Computed values

| Formula | Space group | Functional | Remark | Formation energy [eV/atom] | measured |
|---|---|---|---|---|---|
| LaAuAgGe₂ | I4̄m2 | r2SCAN+D3(BJ)-ATM | - | -0.60 | - |
| CaCu₄In | F4̄3m | SevenNet-0 (machine-learned potential) | - | -0.18 | - |
| Heusler FeCo2Ge | Fm-3m | PBEsol | - | -0.18 | formation enthalpy -46 kJ/mol (give or take 0.022, at 298 K, by direct synthesis calorimetry) |
| Mg₂PbGeAs₄ | I4̄ | r2SCAN | - | -0.32 | - |
| Na₂AcYSe₄ | P2/m | r2SCAN | - | -1.98 | - |
| Zr2C | P-31m | rev-vdW-DF2 | doubtful: it includes the strain energy of another functional's geometry | -0.59 | - |
| Sc₂Zr₂Si₃GeAs₄ | Fmm2 | PET-MAD-S 1.6 (machine-learned potential) | - | -0.75 | - |
| Al2C | P63/mmc | HSE06 | doubtful: it includes the strain energy of another functional's geometry | -0.09 | - |
| Li4Sr3SnPbN6 | Cm | r2SCAN | - | -0.43 | - |
| YTiN₂ | R3̄m | PET-MAD-S 1.6 (machine-learned potential) | - | -1.88 | - |
| HfZr2S6 | P-31m | r2SCAN+D3(BJ) | - | -1.89 | - |
| Hf3ON | R3m | PBEsol | - | -1.77 | - |
| Ti₃Nb₃W₂Al₄ | I4/mmm | vdW-DF-C09 | - | -0.22 | - |
| K₂SiAs₂ | Ibam | HSE06 | - | -0.53 | - |
| Zr₆ZnAg | Pm3̄ | r2SCAN | - | -0.08 | - |
| TaNi₂ | Fd3̄m | SevenNet-l3i5 (machine-learned potential) | - | -0.25 | - |
| BeAg₂PbO₄ | I4̄ | MACE-MPA-0 (machine-learned potential) | - | -1.06 | - |
| MgPtCuGa | F-43m | PBEsol+SOC | - | -0.44 | - |
| RuGe₂ | I4/mcm | SevenNet-l3i5 (machine-learned potential) | - | -0.23 | - |
| GaN | R3m | r2SCAN | - | -0.65 | GaN (P63mc): formation enthalpy -160 kJ/mol |
| CaAu₂ | Imma | optB88-vdW | doubtful: it includes the strain energy of another functional's geometry | -0.79 | - |
| Cs₃KAg₂Sb₂ | Pm | HSE06 | - | -0.45 | - |
| MgP₄ | P2₁/c | PBEsol | - | -0.33 | - |
| ZrTiVN₃ | Imm2 | r2SCAN | - | -1.62 | - |
| TaNb₅S₆ | P3̄1m | r2SCAN | - | -1.05 | - |
| Pb₂CGe | R3m | PBEsol+D3(BJ) | doubtful: it includes the strain energy of another functional's geometry | 1.06 | - |
| Sn₂C | Fm3̄m | MS2 | - | 1.37 | - |
| orthorhombic PtSi | - | PET-OMAD-S (machine-learned potential) | - | -0.74 | formation enthalpy -120 kJ/mol (298.15 K) |
| BaSrPdO₂Se | I4/mmm | MACE-MPA-0 (machine-learned potential) | - | -1.72 | - |
| TaWN | P4/nmm | optPBE-vdW | - | -0.78 | - |
| CdTe | R3m | r2SCAN+SOC | doubtful: it includes the strain energy of another functional's geometry | -0.56 | CdTe (F-43m): formation enthalpy -0.477 eV/atom (298 K) |
| InAlBP₃ | Cm | r2SCAN | - | -0.33 | - |